## Ti5Te4 (space group I4/m, No. 87)
r²SCAN results
V/N: 23.2 A^3/atom
experimental value: volume = 21.65 Å³/atom (diffraction)

## Bi4Ge3O12 (space group I-43d)
HSE06 results
E_f: -1.47 eV atom⁻¹

## YZrRe2Os2(110) (space group C2/m, No. 12)
r²SCAN results
vacuum work function: 3.38 eV

## Pa3BrO8 (space group C2/m, No. 12)
r2SCAN+rVV10 results
E_f: -3.27 eV atom⁻¹

## Sc3Cu5(110) (space group P4/mmm, No. 123)
PBEsol results
surface energy γ: 1.45 J/m^2

## ZnSnS2 (space group Pnma, No. 62)
HSE06+D3 results
magnetic moment per atom: 0.00 μ_B/atom

## Mn3Fe3BP2 (space group P-62m, No. 189)
r²SCAN results
V/N: 10.9 A^3/atom

## Cu3Ga4Se8(101) (space group P-4, No. 81)
r²SCAN results
remark: on the Se side of (101), with the saddle 0.47 eV below the gas
activation barrier E_a for dissociative adsorption of H2O(g) calculated with the r2SCAN functional: 0.00 eV

## Sr2ZnHfO5 (space group Ima2, No. 46), ion: Cu, by: interstitial, directions: 1
a search for hops corrected in HSE06 (with a learned potential, which alone relaxed some or all structures) results
lowest barrier to long-range interstitial Cu migration with the HSE06 hybrid functional: 0.7 eV

## Sr3Ca4Cd4Sb4Te5 (space group R-3m, No. 166)
G0W0 with spin-orbit coupling results
theoretical band gap E_g: 1.19 eV

## Na3Fe5O9 (space group C2/c, No. 15)
r2SCAN+U results
weighted surface energy of the Wulff shape: 0.95 J/m^2
area fraction of the dominant facet family in the Wulff shape: 29 %
flatness of the minimum-surface-energy crystal shape: 1.46
crystal elongation from the Wulff construction: 1.19
Wulff shape sphericity Ψ: 0.89
E_f of a 5 nm nanoparticle: -1.659 eV atom⁻¹

## trirutile-type NiSb2O6(210)
r2SCAN+U results
remark: may be polar
surface energy γ: 1.65 J/m^2

## GaB26As27 (space group I-4m2, No. 119)
r²SCAN results
E_f: -0.09 eV atom⁻¹

## RbKNaGaCl6 (space group P2_1, No. 4)
r²SCAN results
bulk modulus B: 15 GPa

## Mn5O6(TeO3)2 (space group P-1, No. 2)
r2SCAN+U+rVV10 results
E_f: -1.67 eV atom⁻¹

## Co15Ge4Si26 (space group C2/m, No. 12)
r²SCAN results
V/N: 12.8 A^3/atom

## LaIn3Te6 (space group P4/ncc, No. 130)
r2SCAN+rVV10 results
crystallographic density D_x: 5.79 g/cc
signed distance to the hull of all other phases (positive above): 48 meV atom⁻¹
E_coh per atom: 3.46 eV atom⁻¹

## Pb7Bi3Te8 (space group P-3m1, No. 164)
r²SCAN results
crystallographic density D_x: 8.23 g/cc
signed distance to the hull of all other phases (positive above): 48 meV atom⁻¹
E_coh per atom: 2.85 eV atom⁻¹
DOS at E_F: 0.35 per eV per atom

## Ni3B (space group Pnma, No. 62)
r2SCAN+rVV10 results
E_f: -0.25 eV atom⁻¹
experimental value: formation enthalpy = -88.9 kJ/mol (orthorhombic, 298 K)

## ordered Bi2Se2.5S0.5 (space group C2/m, No. 12)
HSEsol results
magnetic moment per atom: 0.00 μ_B/atom

## Ni6GaGe2Sb (space group Cmcm, No. 63)
r²SCAN results
E_f: -0.20 eV atom⁻¹

## Mo3OS5 (space group Cmc2_1, No. 36)
HSE06 results
theoretical band gap E_g: 1.49 eV

## RbNbB2O6(100) (space group Pna2_1, No. 33), another cut
r²SCAN results
surface energy γ: 0.44 J/m^2

## LaTh2GeSi4 (space group Amm2), (010) surface
RPBE results
remark: on the LaGe side of (010), next to Ge, La and Th
RPBE energy barrier for dissociative chemisorption of N2(g): 0.88 eV
dissociation barrier of adsorbed N2 (RPBE): 1.18 eV
DFT-RPBE transition state energy for dissociative chemisorption of N2: 0.88 eV
RPBE dissociative adsorption energy of N2 (adjacent fragments): -0.07 eV

## ordered NaIn0.5Ga0.5Ge2N4 (space group Pc, No. 7)
r2SCAN+rVV10 results
magnetic moment per atom: 0.00 μ_B/atom

## Sr2Zr3N5 (space group P2_1/m, No. 11)
PBEsol results
crystallographic density D_x: 6.27 g/cc
signed distance to the hull of all other phases (positive above): 27 meV atom⁻¹
DOS at E_F: 0.17 per eV per atom

## Al15Sn8SbO32 (space group P1, No. 1)
r2SCANh results
magnetic moment per atom: 0.00 μ_B/atom

## SrPbTe2 (space group I4_1/amd, No. 141)
HSE06 results
theoretical band gap E_g: 1.99 eV

## ZrIrZn(001) (space group Cmcm, No. 63)
learned potential, on a structure that it relaxed and DFT didn't results
E_ads of CO (MLIP energy and geometry, no DFT relaxation): -1.64 eV

## hexagonal Ni2Si(10-12), no spin
r²SCAN results
vacuum work function: 4.97 eV
experimental value: Ni2Si (Pnma): work function = 4.94 eV

## KAc2Te3(0001) (space group P6_3/mmc, No. 194)
r2SCAN+rVV10 results
surface energy γ: 0.43 J/m^2

## RaIn2Te4 (space group Cccm, No. 66), carriers: holes
HSE06 results
HSE06 hole effective mass along the lightest direction: 0.31 m_0
maximum effective mass of holes over all directions with the HSE06 hybrid functional: 1.45 m_0
assured HSE06 hole DOS effective mass: 0.53 m_0
hole Fermi surface complexity factor (HSE06): 1.0
assured valence-band Fermi surface complexity factor N_v*K* from HSE06: 1.0
minimum same-k energy spacing between the topmost valence band and the next near the valence band maximum in HSE06: 0.13 eV